Calculated properties

GGA-PBEsol predicts that Cd3ZnS2Se2 in Cmm2 has a min. optical phonon freq. at Γ (imag. as negative) of 44.22 cm-1.

GGA-PBEsol gives HgTe (mercury(II) telluride) in F-43m, cubic a bulk elastic modulus of 42 GPa. When HgTe (F-43m) is measured, the bulk modulus is 43 GPa (zincblende).

r²SCAN gives CoPdNi2Si8 in Cm, monoclinic ((001) biaxial strain, ε = +0.8%) an average DOS within approximately ±0.4 eV of the Fermi level of 0.188 states/eV per atom, a strain-induced change in total energy of 0.956 meV atom⁻¹ and an average of the two in-plane principal stresses (tension taken as positive) of 1.587 GPa.

PW91 predicts that Se (elemental selenium) in P3121, trigonal (under an applied pressure of 4.5 GPa) (remark: doubtful: it includes the strain energy of another functional's geometry) has an enthalpy with the C2/m phase taken as zero of -76.84 meV atom⁻¹.

PET-OMat-S (machine-learned potential) predicts that MnGeO3 (manganese metagermanate) in R3c, rhombohedral (under an applied pressure of 5 GPa) (remark: not the ground state) has a mean atomic volume of 10.1 Å³ per atom. Experimentally, MnGeO3 (Pbca) at ambient pressure has a volume of 12.20 Å³/atom (diffraction).

MACE-MPA-0 (machine-learned potential) predicts that HfZr3O8 in Immm, orthorhombic has a min. optical phonon freq. at Γ (imag. as negative) of 65.70 cm-1.

LDA predicts that Au2HgSi in P-6m2, hexagonal (under an applied pressure of 0.5 GPa) has an a of 3.754 Å, a unit-cell parameter c of 18.61 Å, a crystallographic density D_x of 13.66 g cm⁻³, a mean nearest-neighbour distance of 2.632 Å and a mean bond length between the Si site and its 6 nearest neighbours of 2.574 Å.

GGA-PBE predicts that Cd6Hg2MgZnTe10 in Pm, monoclinic ((001) biaxial strain, ε = +1%) has an a of 8.132 Å, a lattice parameter b of 4.700 Å, a unit-cell parameter c of 18.99 Å, a crystallographic density D_x of 5.643 g cm⁻³, a mean nearest-neighbour distance of 2.831 Å and a smallest first-neighbour distance of tellurium of 2.688 Å.

GGA-PBE gives LuAlN2 in P4/mmm, tetragonal a mean atomic volume of 11.3 Å³ per atom.

GGA-PBE gives HgZn4Se4Te in Imm2 (+2.4% biaxial strain in the (001) plane) a directionally averaged hole effective mass (harmonic mean) of 0.125 mₑ, a strain-induced change in total energy of 5.261 meV atom⁻¹ and an average of the two in-plane principal stresses (tension taken as positive) of 1.385 GPa.

CHGNet 0.3.0 (machine-learned potential) gives MnP-type nickel monosilicide in Pnma, orthorhombic ([001] axis strained uniaxially by +1.2%) (remark: doubtful: it relaxed to a cell whose proportions differ from the given one's by over 8%) a min. optical phonon freq. at Γ (imag. as negative) of 88.06 cm-1.

LDA predicts that CsAgO in I4/mmm, tetragonal (I4/m starting geometry) has a mean atomic volume of 25.2 Å³ per atom. In the lab, it shows a volume of 26.96 Å³/atom (diffraction).

GGA-PBE gives Nb2O5 in Pmmn (remark: doubtful: it includes the strain energy of another functional's geometry) a ΔE_f of -2.67 eV per atom. In experiments on Nb2O5 (phase not stated), the formation enthalpy is -462.96 kcal/mol (298 K).

r²SCAN gives DyLaRu6C4 in P6/mmm, hexagonal ((11-20) biaxial strain, ε_∥ = +3.6%, ε_⊥ = 0) a magnetic moment of 0.41 μ_B/atom.

GGA-PBEsol gives half-Heusler YNiBi (remark: without LO-TO splitting) a highest Γ-point phonon frequency of 185 cm-1.

GGA-PBE gives C15 YIr2 an average DOS within approximately ±0.2 eV of the Fermi level of 0.598 states/eV per atom.

PBE+D3(BJ) predicts that Sr2FeO2Br2 in I4/mmm has a ΔE_f of -2.17 eV per atom.

GGA-PBEsol predicts that Al2CS in R3m, rhombohedral has a min. optical phonon freq. at Γ (imag. as negative) of 145.8 cm-1.

GGA-PBE predicts that Li2LaCd in Fm-3m, cubic has a bulk elastic modulus of 32 GPa.

GGA-PBE predicts that CoPd3GeSi3 in Pm, monoclinic (under an applied pressure of 4 GPa) has an a of 5.578 Å, a lattice parameter b of 3.343 Å, a unit-cell parameter c of 6.105 Å, a crystallographic density D_x of 7.805 g cm⁻³, a mean nearest-neighbour distance of 2.387 Å and a smallest first-neighbour distance of cobalt of 2.305 Å.

GLLB-SC predicts that PbFCl-type SrFBr has a theoretical VBM–CBM gap of 8.69 eV.

PET-OMAD-S (machine-learned potential) predicts that LiCuIn2Se4 in I-4 (-3.6% biaxial strain in the (001) plane) has a min. optical phonon freq. at Γ (imag. as negative) of 51.50 cm-1.

PBE0@PBE gives Sr2HfZrO6 in Pmm2, orthorhombic (under an applied pressure of 6 GPa) a theoretical VBM–CBM gap of 6.18 eV.

GGA-PBEsol predicts that NbSiC2 in P3m1 (P3m1 order with 25% unlike pairs) has an average DOS within approximately ±0.4 eV of the Fermi level of 0.346 states/eV per atom and a relative energy E_rel (reference: P63mc ordering) of -84.80 meV atom⁻¹.

GGA-PBEsol gives BaCdFeH6 in F-43m, cubic (remark: doubtful) a directionally averaged hole effective mass (harmonic mean) of 6.950 mₑ.

PW91 gives a sheet of PtSSe a theoretical VBM–CBM gap of 1.54 eV.

GGA-PBE predicts that Li2GaAlGe2 in Ima2, orthorhombic has a relative energy E_rel (reference: R3m ordering) of -0.068 meV atom⁻¹.

GGA-PBE gives PtRuNi2Si4 in Pm, monoclinic ((001) biaxial strain, ε = -0.8%) an average DOS within approximately ±0.2 eV of the Fermi level of 0.287 states/eV per atom, a strain-induced change in total energy of 1.555 meV atom⁻¹ and an average of the two in-plane principal stresses (tension taken as positive) of -2.333 GPa.

HSE06@PBE predicts that InGaAl6N8 in Pm, monoclinic ([010] axis strained uniaxially by -1.2%) has a theoretical direct gap E_g,dir of 3.717 eV.

GGA-PBEsol predicts that TaNbP2 in P-6 has a mean atomic volume of 17.6 Å³ per atom.

GGA-PBE predicts that Nb4C2PS in P-6m2, hexagonal ((0001) biaxial strain, ε = -1.2%) has an a of 3.263 Å, a unit-cell parameter c of 11.78 Å, a crystallographic density D_x of 7.014 g cm⁻³, a mean nearest-neighbour distance of 2.303 Å, a smallest first-neighbour distance of sulfur of 2.620 Å and a d_max from S to its first coordination shell of 2.620 Å.

GGA-PBE predicts that CdAs in Pbca, orthorhombic has a mean atomic volume of 24.8 Å³ per atom.